DFT results

Formula; Symmetry; System; Functional; Remark; Result; lab value
MgPb3SnSe5; R3m; -; PET-OMAD-S (machine-learned potential); -; average volume per atom 26.4 Å3/atom; -
Pt2Cu3Ni3; Fmmm; -; PBEsol; -; average volume per atom 12.0 Å3/atom; -
aluminum orthoarsenate; I-4; +3% biaxial strain in the (001) plane; r2SCAN; -; average volume per atom 17.0 Å3/atom; unstrained AlAsO4 (P3121): volume = 13.61 Å³/atom (173 K, diffraction)
MgCdZn3Te5; Imm2; -; PBEsol; -; E_f -0.47 eV/atom; -
NiAs-type IrSn; P6_3/mmc; at 6 GPa; PBEsol; without LO-TO splitting; highest Γ-point phonon frequency 190 1/cm; -
CaPt4Ag; F-43m; -; PET-MAD-S 1.6 (machine-learned potential); -; E_f -0.59 eV/atom; -
KCsAl2Si2; P4mm; -; PBEsol; -; D(E) averaged from about 0.2 eV below to about 0.2 eV above E_F 0.122 states/eV per atom; -
Ga3InNAs3; Pmm2; -; PET-OMat-S (machine-learned potential); -; bulk modulus B_0 69 GPa; -
GaAl2BN4; I-42m; -; PBEsol; -; "reciprocal of the direction-averaged inverse hole effective mass 0.647 mₑ; G_VRH 147.3 GPa; Hill-averaged Young's modulus 364.3 GPa; elastic modulus C11 355.6 GPa; elastic modulus C12 167.0 GPa"; -
TiRu4Zn2Ge; P4/mmm; -; r2SCAN; -; D(E) averaged from about 0.2 eV below to about 0.2 eV above E_F 0.874 states/eV per atom; -
Li2YO6I; R-3; at 12 GPa; HSE06+BSE; -; "binding energy E_b of the lowest-energy direct exciton 1.578 eV; optical gap (lowest bright exciton) 4.713 eV; real part of the complex refractive index at 589 nm with excitonic effects 1.949"; -
ZnRh2; Fd-3m; on the lattice of MgRh2; LDA; -; maximum atom-resolved spin moment 0.000 μ_B; -
Sc3Ga; I4/mmm; -; PBEsol; -; lowest zone-center optical phonon frequency (negative if imaginary) 68.06 1/cm; -
GaAl3N4; P3m1; +1.5% uniaxial strain along [0001], other dimensions held; HSE06+BSE; -; real part of the complex refractive index at 589 nm with excitonic effects 2.243; -
SrCaO2; P4/mmm; -; SevenNet-l3i5+D3(BJ) (machine-learned potential); -; average volume per atom 15.6 Å3/atom; -
BeCd3Te3Se; R3m; -; r2SCAN; -; average volume per atom 30.1 Å3/atom; -